Ni$_4$Cd$_3$Al in I4/mmm, No. 139 / DFT-HSE06 / average DOS within approximately ±0.2 eV of the Fermi level: 0.420 states/eV per atom
CsCl-type RuAl, +1.6% biaxial strain in the (110) plane / HISS+SOC / cell volume per atom: 13.3 A^3/atom; vs measured: unstrained RuAl (Pm-3m): volume = 13.39 Å³/atom (diffraction)
PdPt$_3$Si$_8$ in Pm$\bar{3}$m, No. 221 / DFT-r2SCAN / cell volume per atom: 15.9 A^3/atom
HfSn3S8 in P3m1 / HSEsol / calculated band-gap energy: 1.89 eV
MnB in Cmcm, No. 63, +1.6% biaxial strain in the (010) plane, other dimensions held / DFT-HSE06 / net spin moment: 1.29 μ_B/atom; vs measured: unstrained MnB (Cmcm): saturation moment per atom = 0.77 μB (10 K, vibrating-sample magnetometry)
ordered GaTe$_{0.5}$Se$_{0.5}$ in P$\bar{3}$m1, No. 164, at 2 GPa / rev-vdW-DF2 / cell volume per atom: 26.2 A^3/atom
Cs2CeBr6 in P-3m1 / PET-OMat-S (machine-learned potential) / cell volume per atom: 41.0 A^3/atom
Sb4MnSe8 in R-3m, +2.4% biaxial strain in the (0001) plane, other dimensions held / DFT-PBEsol / mean nearest-neighbor separation: 2.723 Å / smallest first-neighbour distance of antimony: 2.823 Å / maximum first-shell bond length around antimony: 2.919 Å
PbHfN$_2$ in P4/nmm, No. 129, on the lattice of BaHfN2 / DFT (LDA) / harmonic mean of the directional hole effective masses: 0.319 m_0
CaB$_2$O$_3$F$_2$ in P31m, No. 157, on the lattice of SrB2O3F2 / SevenNet-0 (machine-learned potential) / elastic constant C$_{11}$: 170.9 GPa / elastic constant C$_{12}$: 57.07 GPa / elastic constant C$_{13}$: -8.96 GPa / elastic constant C$_{33}$: 77.53 GPa / elastic constant C$_{44}$: -38.21 GPa
MgSiO$_3$ post-perovskite / PBE0 / onset of the high-absorption region (α ≥ 10/μm): 8.869 eV / reflectance at 589 nm: 6.578 % / index of refraction at 589 nm: 1.690 / extinction coefficient at 589 nm: 0.000 / index of refraction at 193 nm: 1.802 / extinction coefficient at 193 nm: 0.000; vs measured: MgSiO3 (clinoenstatite): refractive index = 1.66 (at 589 nm, single value)
HfSiGe$_2$ in Amm2, No. 38 / PET-OMat-S (machine-learned potential) / lowest zone-centre optic mode frequency (negative when imaginary): -77.80 1/cm
MgCdCoAs$_2$O$_8$ in P1, No. 1, +0.8% biaxial strain in the (001) plane / DFT-r2SCAN (remark: doubtful: the result may have an error that comes from the set-up or the analysis) / conduction-band effective mass: 0.45 m_0
HgPbSSe in P2/m, No. 10, at 1.5 GPa / DFT-PBEsol / ρ$_{calc}$: 9.078 g/cm^3 / mean nearest-neighbor separation: 2.777 Å / smallest first-neighbour distance of selenium: 2.698 Å / maximum first-shell bond length around selenium: 2.698 Å
orthorhombic TiAlO3 in Pnma, +1.5% isotropic strain within the (001) plane / DFT-r2SCAN / unit-cell edge length a: 5.272 Å / b lattice parameter: 7.207 Å / c: 4.811 Å / ρ$_{calc}$: 4.464 g/cm^3 / mean nearest-neighbor separation: 1.917 Å / smallest first-neighbour distance of titanium: 2.035 Å
Li$_2$CeN$_2$ in P$\bar{3}$m1, No. 164 / r2SCANh / calculated band-gap energy: 2.34 eV
orthorhombic perovskite BiInO$_3$ in Pna2$_1$, No. 33 / DFT-r2SCAN / calculated band-gap energy: 3.43 eV
SrGa2 in P6/mmm / PET-OMAD-S (machine-learned potential) / cell volume per atom: 25.0 A^3/atom
Ti$_3$VMo$_4$Pd$_4$ in I4mm, No. 107 / DFT-r2SCAN / average DOS within approximately ±0.4 eV of the Fermi level: 0.628 states/eV per atom
Hf$_3$NbRh$_{12}$ in Im$\bar{3}$m, No. 229, at 6 GPa / DFT-PBEsol / average DOS within approximately ±0.4 eV of the Fermi level: 0.794 states/eV per atom
HBr phase III / r2SCAN+D3(BJ) / harmonic mean of the directional hole effective masses: 1.227 m_0
Sr$_3$GeS in Pm$\bar{3}$m, No. 221 / MACE-MPA-0 (machine-learned potential) / polycrystalline longitudinal sound velocity: 3.529 km/s / aggregate shear-wave velocity V$_S$: 2.144 km/s / Θ$_D$ (elastic): 214.1 K
BaLi$_2$GeS$_4$ in P$\bar{4}$2c, No. 112 / DFT-PBEsol / cell volume per atom: 23.1 A^3/atom
GaCoF$_6$ in R$\bar{3}$, No. 148, at 5 GPa / PET-OMat-S (machine-learned potential) / cell volume per atom: 10.6 A^3/atom
HfCo$_4$Ge$_3$ in I4/mmm, No. 139 / DFT-HSE06 (remark: doubtful: it relaxed to a cell whose proportions differ from the given one's by over 8%) / average DOS within approximately ±0.2 eV of the Fermi level: 0.208 states/eV per atom / degree of spin polarisation around E$_F$: 56.61 % / largest atomic spin magnetic moment: 1.252 μ_B
LiHF$_2$ in R$\bar{3}$m, No. 166 / LC-ωPBE / cell volume per atom: 8.5 A^3/atom
RbLiCuSe$_2$ in I$\bar{4}$m2, No. 119 / DFT-PBEsol / enthalpy of formation: -0.80 eV atom⁻¹
Rb$_2$TlPO$_4$ in Imm2, No. 44 / GW (G0W0@r2SCAN) / onset of the high-absorption region (α ≥ 10/μm): 6.017 eV / reflectance at 589 nm: 6.788 % / index of refraction at 589 nm: 1.705 / extinction coefficient at 589 nm: 0.000 / index of refraction at 193 nm: 2.076 / extinction coefficient at 193 nm: 0.352
HgZn5S5Se in P3m1, -1.6% uniaxial strain along [0001] / DFT-PBEsol / cell volume per atom: 20.5 A^3/atom
Mg$_4$PtPd$_2$Ag in R$\bar{3}$m, No. 166 / PET-OMat-S (machine-learned potential) / lowest zone-centre optic mode frequency (negative when imaginary): 65.44 1/cm
FeWP$_2$ in P$\bar{6}$m2, No. 187 / HSE03 (remark: doubtful: the average over energy may be far from the value at the Fermi level itself, and can even change the other way) / average DOS within approximately ±0.4 eV of the Fermi level: 0.416 states/eV per atom
Ge$_2$Bi$_2$Se$_5$, 2D sheet, -0.5% biaxial strain in its plane / TPSS / E$_{strain}$: 0.392 meV atom⁻¹ / mean in-plane stress (σ$_{xx}$ + σ$_{yy}$)/2 (negative in compression): -0.767 N/m